| Crystal | Space group | System | experiment | Functional | Result |
|---|---|---|---|---|---|
| B2AlP2As | P3m1 | - | - | PBEsol | crystal density 3.536 g/cm^3; mean nearest-neighbor separation 2.072 angstrom; cell length a 3.345 angstrom; unit-cell parameter c 8.988 angstrom; average of the 4 shortest interatomic distances from the B site 2.027 angstrom |
| In₃N₂As | P3m1, No. 156 | - | - | PBEsol | crystal density 6.513 g/cm^3; mean nearest-neighbor separation 2.231 angstrom; cell length a 3.711 angstrom; unit-cell parameter c 9.566 angstrom; average of the 4 shortest interatomic distances from the N site 2.210 angstrom |
| Ga3P2Sb | I-4m2 | - | - | PBEsol | crystal density 4.793 g/cm^3; mean nearest-neighbor separation 2.423 angstrom; cell length a 4.006 angstrom; unit-cell parameter c 16.97 angstrom; average of the 4 shortest interatomic distances from the Sb site 2.579 angstrom |
| CdBeSSe | R3m | - | - | PBEsol | crystal density 4.668 g/cm^3; mean nearest-neighbor separation 2.228 angstrom; cell length a 3.858 angstrom; unit-cell parameter c 19.25 angstrom; average of the 4 shortest interatomic distances from the Be site 2.259 angstrom |
| C15 SrPd₂ | - | - | density = 8.474 g/cm³ (Cu2Mg type (C15)), a = 7.826 Å (powder) | PBEsol | crystal density 8.483 g/cm^3; mean nearest-neighbor separation 2.908 angstrom; cell length a 7.778 angstrom; average of the 6 shortest interatomic distances from the Pd site 2.750 angstrom |
| MgSnO₂ | P4̄m2, No. 115 | - | - | PBEsol | crystal density 4.757 g/cm^3; mean nearest-neighbor separation 2.084 angstrom; cell length a 3.408 angstrom; unit-cell parameter c 5.260 angstrom; average of the 4 shortest interatomic distances from the Sn site 2.318 angstrom |
| RhIrAl₂ | P4/mmm, No. 123 | - | - | PBEsol | crystal density 10.95 g/cm^3; mean nearest-neighbor separation 2.576 angstrom; cell length a 2.979 angstrom; unit-cell parameter c 5.965 angstrom; average of the 8 shortest interatomic distances from the Ir site 2.592 angstrom |
| InGaAlAs₃ | Imm2, No. 44 | - | - | PBEsol | crystal density 4.926 g/cm^3; mean nearest-neighbor separation 2.491 angstrom; cell length a 4.103 angstrom; b 4.111 angstrom; unit-cell parameter c 17.43 angstrom; average of the 4 shortest interatomic distances from the As site 2.517 angstrom |
| Sr₂SeO | P4/mmm, No. 123 | - | - | PBEsol | crystal density 4.610 g/cm^3; mean nearest-neighbor separation 2.896 angstrom; average distance from O to its 6 nearest neighbors 2.898 angstrom; average distance from Se to its 6 nearest neighbors 2.898 angstrom |
| C15 SrAl₂ | - | - | a = 8.325 Å; SrAl2 (orthorhombic, Imma): density = 3.12 g/cm³ | PBEsol | crystal density 3.423 g/cm^3; mean nearest-neighbor separation 3.062 angstrom; cell length a 8.191 angstrom; average of the 6 shortest interatomic distances from the Al site 2.896 angstrom |
| La3ScN | Pm-3m | - | - | r²SCAN | crystal density 5.685 g/cm^3; mean nearest-neighbor separation 2.804 angstrom; cell length a 5.179 angstrom; average of the 12 shortest interatomic distances from the Sc site 3.662 angstrom |
| lithium oxide (Li₂O) | Fm3̄m, No. 225 | - | density = 2.02 g/cm³, a = 4.611 Å (anti-fluorite, 298 K) | PBEsol | crystal density 2.063 g/cm^3; mean nearest-neighbor separation 1.984 angstrom; cell length a 4.582 angstrom; average of the 4 shortest interatomic distances from the Li site 1.984 angstrom |
| MgAl2Se4 | Fd-3m | - | - | PBEsol | crystal density 4.234 g/cm^3; mean nearest-neighbor separation 2.547 angstrom; cell length a 10.73 angstrom; average of the 4 shortest interatomic distances from the Se site 2.559 angstrom |
| Pb₂HgTe₃ | P3̄m1, No. 164 | - | - | r²SCAN | crystal density 8.448 g/cm^3; mean nearest-neighbor separation 3.176 angstrom; cell length a 4.541 angstrom; unit-cell parameter c 10.98 angstrom; average of the 6 shortest interatomic distances from the Hg site 3.107 angstrom |
| LiGa | Fd-3m | -3% biaxial strain in the (001) plane | - | PBEsol | crystal density 4.503 g/cm^3; perpendicular strain ε⊥ along the (001) normal 3.221 % |
| AuSn3 | Pm-3m | - | - | PBEsol | crystal density 9.701 g/cm^3; mean nearest-neighbor separation 3.223 angstrom; cell length a 4.558 angstrom; average of the 12 shortest interatomic distances from the Au site 3.223 angstrom |
| ZrPt3 | P63/mmc | - | - | PBEsol | crystal density 17.57 g/cm^3; mean nearest-neighbor separation 2.794 angstrom; cell length a 5.655 angstrom; unit-cell parameter c 4.617 angstrom; average of the 12 shortest interatomic distances from the Pt site 2.825 angstrom |
| L12 ScAl3 | Pm-3m | - | density = 3.032 g/cm³ (X-ray density), a = 4.1 Å (Cu3Au type) | PBEsol | crystal density 3.094 g/cm^3; mean nearest-neighbor separation 2.880 angstrom; cell length a 4.073 angstrom; average of the 12 shortest interatomic distances from the Sc site 2.880 angstrom |
| Sr₃PbSe₄ | Pm3̄m, No. 221 | - | - | PBEsol | crystal density 5.538 g/cm^3; mean nearest-neighbor separation 3.088 angstrom; cell length a 6.177 angstrom; average distance from Sr to its 6 nearest neighbors 3.088 angstrom; average distance from Pb to its 6 nearest neighbors 3.088 angstrom |
| BaPbSe₂ | P4/mmm, No. 123 | - | - | PBEsol | crystal density 6.527 g/cm^3; mean nearest-neighbor separation 3.172 angstrom; average distance from Ba to its 6 nearest neighbors 3.173 angstrom; average distance from Pb to its 6 nearest neighbors 3.173 angstrom |
| purple plague (AuAl₂) | Fm3̄m, No. 225 | (001) plane strained biaxially by +1% | unstrained AuAl2 (fcc, Fm-3m): density = 7.71 g/cm³ (X-ray density from lattice constant) | PBEsol | crystal density 7.649 g/cm^3; mean nearest-neighbor separation 2.606 angstrom; shortest Al–neighbor distance in the first coordination shell 2.606 angstrom; largest Al–ligand distance in the first coordination shell 2.606 angstrom; perpendicular strain ε⊥ along the (001) normal -1.257 % |
| SrTl | Pm-3m | - | a = 4.02 Å (B2) | PBEsol | crystal density 7.441 g/cm^3; mean nearest-neighbor separation 3.485 angstrom; cell length a 4.024 angstrom; average of the 8 shortest interatomic distances from the Sr site 3.485 angstrom |
| CsCl-type TiRu | - | (110) plane strained biaxially by +1% | - | PBEsol | crystal density 8.652 g/cm^3; mean nearest-neighbor separation 2.632 angstrom; shortest Ru–neighbor distance in the first coordination shell 2.632 angstrom; largest Ru–ligand distance in the first coordination shell 2.664 angstrom; perpendicular strain ε⊥ along the (110) normal -0.861 % |
| zinc telluride (ZnTe) | - | (001) plane strained biaxially by -0.5% | unstrained ZnTe (F-43m): density = 5.7 g/cm³ (300 K) | PBEsol | crystal density 5.771 g/cm^3; mean nearest-neighbor separation 2.622 angstrom; shortest Te–neighbor distance in the first coordination shell 2.622 angstrom; largest Te–ligand distance in the first coordination shell 2.622 angstrom |
| TaGeSi | P4/nmm, No. 129 | - | - | PBEsol | crystal density 10.30 g/cm^3; mean nearest-neighbor separation 2.694 angstrom; cell length a 3.304 angstrom; unit-cell parameter c 8.322 angstrom; average of the 10 shortest interatomic distances from the Ta site 2.727 angstrom |
| LiScAl6 | Fm-3m | - | - | PBEsol | crystal density 2.688 g/cm^3; mean nearest-neighbor separation 2.858 angstrom; cell length a 8.083 angstrom; average distance from Sc to its 12 nearest neighbors 2.858 angstrom; average distance from Li to its 12 nearest neighbors 2.858 angstrom |
| cadmium telluride (CdTe) | - | (001) plane strained biaxially by +0.5% | unstrained CdTe (ZnS type (cubic), F-43m): density = 5.858 g/cm³ (powder, 301 K, X-ray diffraction) | PBEsol | crystal density 5.783 g/cm^3; mean nearest-neighbor separation 2.818 angstrom; shortest Te–neighbor distance in the first coordination shell 2.818 angstrom; largest Te–ligand distance in the first coordination shell 2.818 angstrom; perpendicular strain ε⊥ along the (001) normal -0.679 % |
| gold(I) sulfide (Au₂S) | Pn3̄m, No. 224 | (001) plane strained biaxially by +1% | unstrained Au2S (cubic, Pn-3m): density = 11 g/cm³ (298 K) | r²SCAN | crystal density 9.620 g/cm^3; mean nearest-neighbor separation 2.286 angstrom; shortest Au–neighbor distance in the first coordination shell 2.286 angstrom; largest Au–ligand distance in the first coordination shell 2.286 angstrom; perpendicular strain ε⊥ along the (001) normal -1.831 % |
| TlSbTe2 | R-3m | - | density = 7.34 g/cm³ (X-ray density), a = 4.425, c = 23.302 Å (CsCl2I type) | PBEsol | crystal density 7.453 g/cm^3; mean nearest-neighbor separation 3.133 angstrom; cell length a 4.418 angstrom; unit-cell parameter c 22.98 angstrom; average of the 6 shortest interatomic distances from the Tl site 3.316 angstrom |
| RuTi₂C₂N | P3̄m1, No. 164 | - | - | PBEsol | crystal density 6.749 g/cm^3; mean nearest-neighbor separation 2.120 angstrom; cell length a 3.079 angstrom; unit-cell parameter c 7.038 angstrom; average of the 6 shortest interatomic distances from the Ru site 2.110 angstrom |
| antifluorite sodium sulphide | Fm3̄m, No. 225 | - | density = 1.856 g/cm³ (C1), a = 6.53 Å (fluorite, X-ray diffraction) | PBEsol | crystal density 1.882 g/cm^3; mean nearest-neighbor separation 2.817 angstrom; cell length a 6.506 angstrom; average of the 4 shortest interatomic distances from the Na site 2.817 angstrom |
| Mo₃Ag | P4/mmm, No. 123 | - | - | PBEsol | crystal density 10.47 g/cm^3; mean nearest-neighbor separation 2.628 angstrom; cell length a 2.628 angstrom; unit-cell parameter c 9.084 angstrom; average of the 12 shortest interatomic distances from the Mo site 2.832 angstrom |